Computed values

Cs2SnI2Cl2 [Fmm2] | HSE06 | calculated direct gap Eg^dir 2.12 eV; vs lab value: Cs2SnI2Cl2 (I4/mmm): band gap = 2.62 eV
Au₂CsCuS₂ [Cmcm, no. 63] | r2SCAN+rVV10 | calculated direct gap Eg^dir 2.23 eV
Cl₅Cs₂ISb [Cmmm, no. 65] | HSEsol | calculated direct gap Eg^dir 0.72 eV | calculated Eg^SOC 0.28 eV | ρ 3.79 g/cc | energy above the convex hull of competing phases 32 meV atom⁻¹
GaNaTe₂ [I4/mcm, no. 140] | r²SCAN | calculated direct gap Eg^dir 0.69 eV
ordered LiI₀.₅Br₀.₅ [I-42d, no. 122] | HSE06 | calculated direct gap Eg^dir 5.50 eV
Ag₃Cs₂KP₂ [R-3m, no. 166] | HSE06 | calculated direct gap Eg^dir 2.22 eV
germanium(IV) oxide [Pnnm, no. 58] | HSE06 | calculated direct gap Eg^dir 4.61 eV; vs lab value: GeO2 (rutile, P42/mnm): band gap = 4.68 eV
KBO2 [I-42d] | HSE06 | calculated direct gap Eg^dir 8.28 eV
O₇P₂V [C2/c, no. 15] | PBE | calculated direct gap Eg^dir 1.50 eV
Mn2AlReO6 [P21/c] | r²SCAN | calculated direct gap Eg^dir 0.28 eV
F₆HLi₅ [C2, no. 5] | HSE06 | calculated direct gap Eg^dir 10.19 eV | ρ 2.41 g/cc | energy above the convex hull of competing phases 63 meV atom⁻¹
MgAl2H8 [P2] | HSE06 | calculated direct gap Eg^dir 4.82 eV
aluminium orthoborate [Pbcn, no. 60] | r2SCAN0 | calculated direct gap Eg^dir 9.46 eV | ρ 3.61 g/cc | energy above the convex hull of competing phases 54 meV atom⁻¹
monoclinic WO2 [P21/c] | r2SCAN+U | calculated direct gap Eg^dir 1.04 eV
Cd3SnAs2Te2 [Pmc21] | HSE06 | calculated direct gap Eg^dir 0.48 eV
BrMg₂RbSe₂ [Pmc2₁, no. 26] | r2SCANh | calculated direct gap Eg^dir 3.89 eV | ρ 3.40 g/cc
Bi₂ClO₄Tm [P4/mmm, no. 123] | HSE06 (remark: 4f levels left out) | calculated direct gap Eg^dir 2.77 eV
HfO₃Yb [R3c, no. 161] | HSE06 | calculated direct gap Eg^dir 2.15 eV
Au20Te3S7 [P2] | HSEsol | calculated direct gap Eg^dir 1.09 eV | ρ 10.00 g/cc | energy above the convex hull of competing phases 86 meV atom⁻¹
PbLuO2Cl [P21/m] | HSE06 | calculated direct gap Eg^dir 4.32 eV
As2Se6S6 [R32] | HSE06 | calculated direct gap Eg^dir 2.19 eV
holmium oxide hydroxide [Pmn2₁, no. 31] | HSE06 (remark: 4f levels left out) | calculated direct gap Eg^dir 5.82 eV
AgF₆K₂ [I4/mmm, no. 139] | r2SCANh | calculated direct gap Eg^dir 1.55 eV | ρ 3.54 g/cc
cadmium monoantimonide [P2₁/c, no. 14] | r²SCAN | calculated direct gap Eg^dir 0.12 eV
CrVO3 [R3c] | r2SCAN+U | calculated direct gap Eg^dir 1.56 eV
cubic tricesium antimonide | HSEsol | calculated direct gap Eg^dir 1.69 eV | ρ 4.67 g/cc | energy above the convex hull of competing phases 9 meV atom⁻¹; vs lab value: density = 4.4 g/cm³ (cubic); Cs3Sb (alloy, Fd-3m): band gap = 1.6 eV (300 K)
Cs₂S₅Sn₂ [C2, no. 5] | HSE06 | calculated direct gap Eg^dir 2.93 eV
thallium monobromide [I4₁md, no. 109] | HSE06 | calculated direct gap Eg^dir 3.35 eV; vs lab value: TlBr (Pm-3m): smallest direct gap = 3.02 eV
Ca₂GeN₄Zr [I-4, no. 82] | HSE06 | calculated direct gap Eg^dir 4.32 eV
Mn5O8 [C2/m] | r²SCAN | calculated direct gap Eg^dir 0.96 eV
Cl₆RaSr₂ [Immm, no. 71] | HSE06 | calculated direct gap Eg^dir 6.68 eV
Cs₂Mo₃O₁₀ [C2/c, no. 15] | HSE06 | calculated direct gap Eg^dir 5.15 eV | ρ 3.92 g/cc | energy above the convex hull of competing phases -23 meV atom⁻¹